Q: What does vdW-DF-cx give for neutral Li in an interstitial position in WSiC₂ (space group P3m1) (pure-element reservoirs, 32-atom supercell) (remark: doubtful: it includes the strain energy of another functional's geometry)?
A: The defect formation energy is 1.06 eV.

Q: What does DFT (LDA) give for a neutral Ag vacancy (next to 9 Ag and 3 In) in Ag3In (space group P-3m1) (36-atom cell) (remark: doubtful)?
A: The density of states within about 0.4 eV of the Fermi level is 0.298 states/eV per atom.

Task: estimate the DFT-PBEsol result for the neutral W vacancy (site 1 of 2) in niobium tungsten molybdenum silicide NbW₂MoSi₈ (space group P2/m) (supercell of 24 atoms).
Answer: density of states within about 0.4 eV of the Fermi level 0.251 states/eV per atom

Q: What does MACE-MPA-0 (machine-learned potential) give for the Au-Ag-In compound Au₃AgIn (space group P3m1)?
A: The lowest optical phonon at the zone centre (negative if imaginary) is 43.86 cm⁻¹.

Task: estimate the DFT (LDA) result for the (010) surface of calcium germanide Ca₂Ge (space group Pnma) (thickness t = 4.8 Å) (remark: doubtful: it includes the strain energy of another functional's geometry).
Answer: surface energy 0.77 J/m²

Q: What does DFT-PBEsol give for the (110) surface of fluorite-type ScH2 (space group Fm-3m) (6.7 Å film)?
A: The surface energy is 1.42 J/m².

In the lab, undoped B6P (R-3m) shows a band gap of 3.35 eV.
Task: estimate the HSE06+D3(BJ) result for C substituting for P in B6P (space group R-3m) (1 in 4).
Answer: calculated widest gap near the Fermi level 3.213 eV and calculated gap between filled and empty levels 0.000 eV

Q: What does PBE+D3(BJ) give for an ultrathin sheet of Cd₂AsI (space group P3m1) (3-layer)?
A: The cleavage energy is 0.30 J/m².

Task: estimate the DFT (LDA) result for an ultrathin sheet of ordered In₀.₅Ga₀.₅S (space group P3m1) (number of layers: 1) (remark: doubtful).
Answer: electron affinity 4.46 eV

Q: What does WC give for rocksalt HfN?
A: The density of states within about 0.4 eV of the Fermi level is 0.315 states/eV per atom.

Q: What does PET-OMat-S (machine-learned potential) give for the tantalum niobium nitride TaNbN (space group P4/nmm)?
A: The elastic constant C44 is 68.51 GPa.

Task: estimate the DFT-PBEsol result for a neutral S-on-Pb antisite in galena (PbS) (space group Fm-3m) (32-atom cell).
Answer: largest spin moment on one atom 0.393 μB

Q: What does DFT (r2SCAN) give for the (100) surface of PdNi5 (space group C2/m) (3.8 Å film) (remark: doubtful: it includes the strain energy of another functional's geometry)?
A: The surface energy is 2.27 J/m².

Q: What does DFT-PBEsol give for the Au-Ag-Sn compound Au₃Ag₃Sn₂ (space group P6̄m2) (remark: doubtful)?
A: The density of states within about 0.4 eV of the Fermi level is 0.277 states/eV per atom.

Q: What does DFT-PBE give for a neutral Si-on-Ge antisite (site 2 of 4) in Ge₂SiN₄ (space group Pm) (supercell of 28 atoms)?
A: The calculated widest gap near the Fermi level is 2.994 eV and the calculated gap between filled and empty levels is 2.994 eV.

Q: What does DFT-PBEsol give for W substituting for Hf in C15 HfZn2 (space group Fd-3m) (1 in 8)?
A: The density of states within about 0.4 eV of the Fermi level is 0.856 states/eV per atom.

Task: estimate the LAK result for an ultrathin sheet of MoSTe (space group P3̄m1) (5-layer).
Answer: calculated band gap 0.25 eV

Experiment gives undoped K2PdBr4 (P4/mmm) an optical gap of 1.82 eV (single crystal, 8 K, optical absorption).
Q: What does DFT-PBE give for substitutional Cl on the Br site in potassium palladium bromide K₂PdBr₄ (space group P4/mmm) (1 out of 16)?
A: The calculated widest gap near the Fermi level is 1.631 eV and the calculated gap between filled and empty levels is 1.213 eV.

Task: estimate the GFN1-xTB (tight binding) result for ordered Ga₀.₇₅Al₀.₂₅As₀.₂₅P₀.₅Sb₀.₂₅ (space group Pmm2).
Answer: bulk modulus 64 GPa

Q: What does DFT-PBE give for a Cd₂ZnS₂Se(112̄0) slab (space group P3m1) (thickness t = 4.1 Å)?
A: The mean distance to the nearest neighbour is 2.404 Å, the distance between the film's outermost nuclei is 2.466 Å and the shortest distance between two atoms is 2.287 Å.

Q: What does vdW-DF-cx give for tetragonal BaFe2As2 (space group I4/mmm) (remark: doubtful)?
A: The density of states within about 0.4 eV of the Fermi level is 0.801 states/eV per atom.

Q: What does HSE06@PBE give for the (112̄0) surface of potassium lutetium fluoride KLuF₄ (space group R3̄m) (thickness t = 3.9 Å)?
A: The calculated smallest direct gap is 8.932 eV.

Q: What does DFT-PBEsol give for ordered InGaSb₀.₇₅As₀.₂₅Bi (space group R3m)?
A: The density of states within about 0.4 eV of the Fermi level is 0.140 states/eV per atom and the energy of mixing from InGaSbBi and InGaAsBi in the R3m structure is 12.96 meV/atom.

Q: What does DFT-PBEsol give for a trirutile MgSb₂O₆(100) slab (thickness t = 7.0 Å)?
A: The electron affinity is 6.33 eV.